First-principles data

[SevenNet-0 (machine-learned potential)] In5P4Sb [Cm] (remark: without LO-TO splitting): highest zone-center phonon frequency = 317 cm-1
[PET-OMAD-S (machine-learned potential)] LaY3Hf3 [Amm2]: volume = 26.8 Å³/atom
[r2SCAN] Zn6CdS7 [C2, monoclinic]: lattice constant a = 12.19 Å, lattice constant b = 5.461 Å, lattice constant c = 8.632 Å
[r2SCAN] NiSi2 [Fm-3m], Sc substituting for Ni, 1 in 8: lattice constant a = 5.489 Å, mean distance from the doped site to its 8 nearest neighbours = 2.598 Å, change in volume per atom = 5.672 %
[PBEsol] Cu2Ti [P6/mmm, hexagonal], (10-10)-oriented surface, film thickness 10.9 Å: work function = 4.84 eV
[HSE06+D3] BiSb3Se4Te2 [Cm, monoclinic], 2D sheet, number of layers: 2 (remark: doubtful): electron affinity = 4.55 eV
[HSE06+D3(BJ)] ordered W0.5Mo0.5S2 [Cm, monoclinic]: theoretical widest gap near the Fermi level = 1.265 eV, theoretical gap between filled and empty levels = 1.265 eV; vs experiment: W0.5Mo0.5S2 (alloy, P63/mmc): band gap = 1.4 eV (photoluminescence at ambient conditions)
[r2SCAN] InFeHf2 [P4/mmm, tetragonal]: density of states within about 0.2 eV of the Fermi level = 0.785 states/eV per atom
[r²SCAN+rVV10] NiLa2Sb [Pnma, orthorhombic], (010)-oriented surface, film thickness 11.2 Å: theoretical band gap = 0.00 eV
[r2SCAN] NbHf3C4 [Cmmm, orthorhombic]: density of states within about 0.4 eV of the Fermi level = 0.211 states/eV per atom
[HSE06] TiZr2HfO8 [Imm2, orthorhombic] (remark: doubtful: it includes the strain energy of another functional's geometry): energy of mixing from Hf3TiO8 and Zr3TiO8 in the Immm structure = -0.390 meV/atom
[HSE06] Nb2Li2Se3S [P3m1, trigonal], (11-20)-oriented surface, film thickness 6.9 Å: electron affinity = 4.08 eV
[MS1] ordered CdS0.5Te0.5 [Pmc21, orthorhombic], (010)-oriented surface, film thickness 22.5 Å: theoretical smallest direct gap = 0.930 eV
[PBEsol] AlGa3La [I4mm, tetragonal], (100)-oriented surface, film thickness 6.7 Å: work function = 4.04 eV
[r2SCAN] Ru4TiSi2Ge [Pmmm, orthorhombic]: elastic Debye temperature = 476.1 K
[PBEsol] ordered Sn0.125Ge0.875 [Imm2, orthorhombic], neutral Ge-on-Sn antisite (GeSn), 32-atom host supercell: density of states within about 0.4 eV of the Fermi level = 0.082 states/eV per atom
[r2SCAN] Al3Ga4AsSb6 [Cm, monoclinic], substitutional In impurity at the Ga site (InGa) (site 3 of 4), 1-in-12 replacement: lattice constant a = 7.498 Å, lattice constant b = 4.317 Å, lattice constant c = 24.80 Å, mean distance from the doped site to its 4 nearest neighbours = 2.788 Å, change in volume per atom = 0.982 %
[HSEsol] Ni3Rh [Pm-3m, cubic], (111)-oriented surface, film thickness 6.2 Å (remark: doubtful: it includes the strain energy of another functional's geometry): surface energy = 1.53 J/m2
[PBEsol] SnGaBaH [P3m1, trigonal], (11-20)-oriented surface, film thickness 11.3 Å: surface energy = 0.74 J/m2
[Stillinger-Weber (force field)] Hg3S2Te [Cc]: bulk modulus = 57 GPa
[WC] AlAu2, (001) surface slab, thickness ~11 Å, Zn replacing the outermost Au atoms: density of states within about 0.2 eV of the Fermi level = 0.400 states/eV per atom
[r²SCAN+SOC] Cs2Pb2STe2 [C2/m]: theoretical band gap = 0.85 eV
[PET-MAD-S 1.6 (machine-learned potential)] SnAlGa5 [P4/mmm, tetragonal], substitutional Cd impurity at the Sn site (CdSn), 1-in-4 replacement: substitution energy = -0.21 eV
[RPA@r²SCAN] Pb2IrCoNb2 [P-4m2, tetragonal]: energy of mixing from NbIrPb and NbCoPb in the F-43m structure = 14.55 meV/atom